DFT results

PBE run on Hf3ZrO8 (space group P-4m2) finished: lattice parameter along the a axis = 3.597 angstrom, c-axis length = 10.48 angstrom, calculated density = 9.239 g cm⁻³, average nearest-neighbor distance ⟨d_NN⟩ = 2.068 angstrom
PET-OMat-S (machine-learned potential) run on strontium orthoplumbate (space group Pbam), uniaxially strained by -1.5% along [100] finished: mean atomic volume = 16.1 Å³/atom; vs observed: unstrained Sr2PbO4 (Pbam): volume = 15.47 Å³/atom (diffraction)
PBEsol run on Cu5Co3 (space group Im-3m) finished: density of states N(E) averaged over approximately E_F ± 0.2 eV = 1.036 states/eV per atom, spin polarization near the Fermi level = -69.73 %, highest spin moment of any atom = 1.272 μB
rev-vdW-DF2 run on ZrPtS2Se2 (space group P-3m1) finished: mean atomic volume = 22.2 Å³/atom